PBE predicts that B1 indium monoselenide has a formation energy of -0.43 eV/atom. Measurements on InSe (R3m) find a formation enthalpy of -118 kJ/mol (at 298 K).

PBEsol predicts that C₂Cr₄SnZn (P6̄m2, no. 187) has a formation energy of -0.01 eV/atom.

RPBE gives L21 Au₂InLu a formation energy of -0.65 eV/atom.

TPSS predicts that HgNb (Pmma, no. 51) (remark: doubtful: it includes the strain energy of another functional's geometry) has a formation energy of 0.20 eV/atom.

PET-OMAD-S (machine-learned potential) gives MgN₂Zn₂ (P3̄m1, no. 164) a formation energy of -0.29 eV/atom.

PBEsol predicts that C₃Ta₂Zr (P3̄m1, no. 164) has a formation energy of -0.79 eV/atom.

PBE+D3(BJ) predicts that NbSe₄W (P3̄m1, no. 164) has a formation energy of -0.69 eV/atom.

SCAN predicts that F₁₂Sr₂TaY (C222, no. 21) (remark: doubtful: it includes the strain energy of another functional's geometry) has a formation energy of -4.02 eV/atom.

SevenNet-0 (machine-learned potential) predicts that orthorhombic iron diselenide has a formation energy of -0.38 eV/atom. Experimentally, it has a formation enthalpy of -108.7 kJ/mol (298 K).

SevenNet-0 (machine-learned potential) gives K2TaNbO6 (P4/mmm) a formation energy of -2.59 eV/atom.

TPSS gives NbS₃TeW (P3m1, no. 156) (remark: doubtful: it includes the strain energy of another functional's geometry) a formation energy of -0.68 eV/atom.

SCAN gives Ca₂O₆TiZr (P4mm, no. 99) (remark: doubtful: it includes the strain energy of another functional's geometry) a formation energy of -3.50 eV/atom.

SevenNet-l3i5 (machine-learned potential) predicts that CN₃RuW₃ (P3m1, no. 156) has a formation energy of -0.02 eV/atom.

PBE predicts that Al₃N₄Ti (Pm, no. 6) (remark: doubtful: it includes the strain energy of another functional's geometry) has a formation energy of -1.24 eV/atom.

PBEsol gives F₆Mg₂OZn₂ (Pmmn, no. 59) a formation energy of -2.74 eV/atom.

PBE gives O₆Sr₂TiZr (Amm2, no. 38) (initial space group Cm) a formation energy of -3.18 eV/atom.